Simulation summary

Q: What does r2SCAN give for BaSn3 [Pm-3m] (remark: without LO-TO splitting)?
A: The top zone-centre optical mode is 133 1/cm.

Q: What does PBE give for an atomically thin sheet of germanium monotelluride?
A: The mean NN distance is 2.738 Å, the thickness between the outermost atoms is 3.041 Å, the lattice parameter a is 4.239 Å, the lattice constant b is 4.381 Å and the average Te-site bond length (3 nearest neighbors) is 2.831 Å.

Task: estimate the r2SCAN result for Sc2GaN3 [P4/mmm].
Answer: atomic volume 10.8 Å³ per atom

Task: estimate the PBE+D3 result for B1 aluminium nitride (+2% uniaxial strain along [111]).
Answer: atomic volume 8.4 Å³ per atom
Experimentally, unstrained AlN (P63mc) has a volume of 10.43 Å³/atom (diffraction).

Task: estimate the AM05+U result for DyPtBi [F-43m] (+1% biaxial strain in the (001) plane, other dimensions held) (remark: doubtful: the cells may be in different spin or electronic states, so their differences needn't come from the stated change).
Answer: magnetic moment per atom 1.67 μ_B/atom

Q: What does PBE give for ScAlTa₂O₈ [Imm2]?
A: The enthalpy of formation is -3.02 eV/atom.

Q: What does PBE give for MgSiO3 [C2/m]?
A: The polycrystalline shear wave velocity is 4.905 km/s and the elastic-constant Debye temperature T_D is 741.3 K.
Measurements on MgSiO3 (Pbca) find a Debye temperature of 732 K (single crystal, from elastic constants, mean sound speed from measured single-crystal elastic constants). Measurements on MgSiO3 (orthorhombic) find a transverse speed of sound of 4.864 km/s (single crystal, 298 K, Hill average from single-crystal elastic constants, Brillouin scattering).

Q: What does PBEsol give for Co₄GeSi₃ [R3] (+3% biaxial strain in the (0001) plane, other dimensions held)?
A: The mean NN distance is 2.333 Å, the minimum first-shell coordination distance d_min of Co is 2.327 Å and the maximum first-shell Co–neighbour separation r_max is 2.826 Å.

Q: What does LDA give for Ge₂As₂STe₄ [Cm]?
A: The enthalpy of formation is -0.04 eV/atom.

Task: estimate the HSE06 result for cadmium metastannate [R3m].
Answer: calculated direct gap E_g,dir 1.028 eV
Experiment gives CdSnO3 (Pnma) a band gap of 3.0 eV (powder).

Q: What does AM05 give for LuCdGe [P6₃mc] (remark: doubtful)?
A: The atomic volume is 20.5 Å³ per atom.

Q: What does vdW-DF-C09 give for SnSiO4 [Pmn21] (+1% biaxial strain in the (001) plane, other dimensions held)?
A: The calculated direct gap E_g,dir is 1.402 eV.

Task: estimate the GW (G₀W₀@PBE) result for Sr2ZrHfO6 [Amm2] (at 2 GPa).
Answer: calculated direct gap E_g,dir 5.504 eV

Q: What does rev-vdW-DF2 give for PbZnNCl [P3m1]?
A: The electron effective mass is 0.34 m0.

Task: estimate the PBE result for CaZn₃O₄ [R3m].
Answer: electron effective mass 0.21 m0

Task: estimate the PET-OMat-S (machine-learned potential) result for Ni₃O₄ [Fd-3m] (+3% biaxial strain in the (001) plane).
Answer: atomic volume 10.3 Å³ per atom

Q: What does HSE06@PBE give for RbLiSe₂ [P6₃/mmc] (on the lattice of KLiSe2)?
A: The calculated direct gap E_g,dir is 1.809 eV.

Task: estimate the EAM (force field) result for NiAu7 [Fm-3m].
Answer: Hill shear modulus 33.39 GPa, E_Hill 93.99 GPa, second-order elastic constant C11 193.3 GPa, second-order elastic constant C12 157.2 GPa, second-order elastic constant C44 50.30 GPa and Voigt-Reuss-Hill Poisson ratio ν_VRH 0.407

Q: What does rev-vdW-DF2 give for NbSi₃C₂Ge₂ [P3m1] (on the lattice of PbSi3C2Ge2)?
A: The mean NN distance is 2.141 Å and the first-shell ⟨d⟩ at the Nb site is 2.872 Å.

Task: estimate the PET-OMat-S (machine-learned potential) result for Co₇NiSi₈ [R3] (-1.5% biaxial strain in the (0001) plane).
Answer: atomic volume 10.7 Å³ per atom

Q: What does PBE give for In₃GaO₆ [R3] (-2% biaxial strain in the (0001) plane) (remark: doubtful)?
A: The strain energy E_s is 10.64 meV atom⁻¹.

Task: estimate the r2SCAN result for SiGeP₂O [P2₁] (+1.5% biaxial strain in the (010) plane).
Answer: electron effective mass 0.46 m0

Q: What does LDA give for Cd₆Se₅Te [Cm] (-0.8% biaxial strain in the (100) plane)?
A: The atomic volume is 28.1 Å³ per atom.

Task: estimate the LDA result for PtGeAs [F-43m].
Answer: enthalpy of formation -0.28 eV/atom